Computed values

PBEsol run on HfNi2Cu (I4/mmm) finished: formation energy per atom = -0.4 eV/atom
PBEsol run on VPt2 (Cmcm) finished: formation energy per atom = -0.5 eV/atom; vs experiment: VPt2 (Immm): formation enthalpy -111.6 kJ/mol, or -0.3856 eV/atom (direct synthesis calorimetry at 1473 K)
AM05 run on HfPtPdZn (I-4m2) finished: formation energy per atom = -0.8 eV/atom
LDA run on RbTaSCl4 (C2) finished: formation energy per atom = -1.6 eV/atom
vdW-DF-cx run on H2Cd2O3 (P-3m1) finished: formation energy per atom = -1.1 eV/atom
LDA run on half-Heusler HfCoBi (F-43m) finished: formation energy per atom = -0.5 eV/atom
HSE06 run on hexagonal MnCoGe (P63/mmc) finished: formation energy per atom = -0.2 eV/atom
r2SCAN run on BaCd2PtSi (I4mm) finished: formation energy per atom = -0.5 eV/atom
mBEEF run on chalcopyrite ZnSnAs2 finished: formation energy per atom = -0.2 eV/atom; vs experiment: formation enthalpy -58.6 kJ/mol
r2SCAN+D4 run on Ga2Te5 (I4/m) finished: formation energy per atom = -0.3 eV/atom
MACE-MPA-0 (machine-learned potential) run on In2O3 (R3m) finished: formation energy per atom = -1.7 eV/atom; vs experiment: In2O3 (Ia-3): formation enthalpy -930.9 kJ/mol (298 K)
HSE06 run on ordered LaGe0.5Si0.5 (Amm2) (remark: doubtful: it includes the strain energy of another functional's geometry) finished: formation energy per atom = -0.9 eV/atom
r2SCAN run on Sr2PdPtGe6 (Amm2) finished: formation energy per atom = -0.6 eV/atom
r2SCAN run on WRuIr2 (Cmcm) finished: formation energy per atom = -0.4 eV/atom
LDA run on La6Ti3O2 (I4/mmm) (remark: doubtful: it includes the strain energy of another functional's geometry) finished: formation energy per atom = -0.7 eV/atom
PBEsol run on H2MgO2 (Cm) finished: formation energy per atom = -1.8 eV/atom; vs experiment: H2MgO2 (P-3m1): formation enthalpy -924.3 kJ/mol (at 298 K)